- YOCl in R-3m: r2SCAN+rVV10 E_form -3.50 eV/atom; vs experiment: YOCl (P4/nmm): formation enthalpy = -3.53 eV/atom (powder, 298 K, oxide melt drop solution calorimetry)